First-principles data

Sc<sub>5</sub>SbBi<sub>4</sub> [Immm, #71] / r2SCAN / atomic volume: 27 A^3/atom
SrMgO2 [P3121] / vdW-DF3-opt1 / Θ<sub>D</sub> (elastic): 425.2 K
lead dioxide [I4/m, #87], -4.5% axial strain along [110] at fixed cross-section / CHGNet 0.3.0 (machine-learned potential) / lowest zone-center optical phonon frequency (negative if imaginary): 53.06 cm⁻¹
AuAl [P6<sub>3</sub>/mmc, #194] / LDA (VWN) / density of states within about 0.2 eV of the Fermi energy: 0.328 states/eV per atom / avg. Fermi velocity v<sub>F</sub>: 11.12 10⁵ m/s
CaMg<sub>2</sub>NBi [P4/mmm, #123] / sX-LDA / calculated energy gap: 0.0 eV
MgZn<sub>2</sub>C<sub>3</sub>N<sub>6</sub> [C2/m, #12] / PBEsol / static dielectric constant κ: 14
MgInAlSe3S [P1] / optB88-vdW (remark: doubtful: it includes the strain energy of another functional's geometry) / formation energy referenced to the I-4 phases of MgInAlSe<sub>4</sub> and MgInAlS<sub>4</sub>: 2.738 meV per atom
In4AsSb3 [R3m], on the lattice of In4PSb3 / MS-PBEl / density of states within about 0.2 eV of the Fermi energy: 0.037 states/eV per atom
BaLaAgS3 [Cmcm] / r2SCAN+SOC / heat of formation: -2.0 eV/atom
trigonal barium disilicide / rev-vdW-DF2 / atomic volume: 26 A^3/atom; vs observed: volume = 25.20 Å³/atom (diffraction)
CoPt<sub>4</sub>Ni [P4/mmm, #123], +2.25% axial strain along [100] at fixed cross-section / LDA / density of states within about 0.2 eV of the Fermi energy: 1.419 states/eV per atom / spin polarisation near the Fermi level: -34.81 % / maximum spin magnetic moment on a single atom: 1.889 Bohr magnetons
Ti<sub>2</sub>SiC [P4/mmm, #123], under uniaxial strain of -1% in the [100] direction / LDA (remark: without LO-TO splitting) / highest Γ-point phonon frequency: 569 cm⁻¹
ordered Cs<sub>0.75</sub>Rb<sub>0.25</sub>Te [Pm, #6] / r2SCAN / heat of formation: -1.1 eV/atom
BaCaIr<sub>2</sub>Ge<sub>6</sub> [Amm2, #38], P = 12 GPa / HSEsol+SOC / calculated energy gap: 0.0 eV
Ta<sub>2</sub>MoN<sub>3</sub> [R32, #155], under uniaxial strain of +2% in the [0001] direction / HSE06 / atomic volume: 11 A^3/atom
ZnSnPAs [R3m, #160] / PBEsol / lowest zone-center optical phonon frequency (negative if imaginary): 52.63 cm⁻¹ / mean κ<sub>lat</sub> (T = 300 K): 19.83 W m-1 K-1 / phonon thermal conductivity perpendicular to the c-axis at 300 K: 24.59 W m-1 K-1 / κ<sub>L</sub> along the c axis at 300 K: 10.31 W m-1 K-1 / directionally averaged lattice thermal conductivity at 300 K without isotope scattering: 20.93 W m-1 K-1; vs observed: ZnSnPAs (alloy, I-42d): thermal conductivity = 2.3 W/(m K) (300 K, flash thermal diffusivity)
VWAuPt [Pmmm, #47], constrained to the VWRhPt lattice / HSE06 / density of states within about 0.2 eV of the Fermi energy: 0.706 states/eV per atom / avg. Fermi velocity v<sub>F</sub>: 3.917 10⁵ m/s
Cs2AgTlCl6 [Fm-3m] / GAM / atomic volume: 32 A^3/atom
Ca<sub>2</sub>AgSb [Fm-3m, #225] / PBEsol / heat of formation: -0.7 eV/atom
TaNb<sub>3</sub>Co<sub>4</sub>Si<sub>4</sub> [P-43m, #215] / M06-SX / effective mass of electrons: 1.11 mₑ
Sr<sub>2</sub>AuP [Fm-3m, #225] / r2SCAN0 / calculated smallest direct gap: 2.135 eV
Sn<sub>3</sub>Ge<sub>8</sub>Pb [P3m1, #156], -1.5% isotropic strain within the (11-20) plane / sX-LDA / calculated energy gap: 0.0 eV
AgCuAl<sub>6</sub> [Cmmm, #65] / PBEsol / atomic volume: 15 A^3/atom
Ca<sub>2</sub>YS<sub>3</sub> [P-3m1, #164] / r2SCAN / phonon-induced electrical resistivity parallel to the basal plane at 300 K: 26.37 μΩ·cm / phonon contribution to the c-axis resistivity at 300 K: 130.9 μΩ·cm / λ: 0.281 / electron mean free path (EMFP) at 300 K: 8.125 nm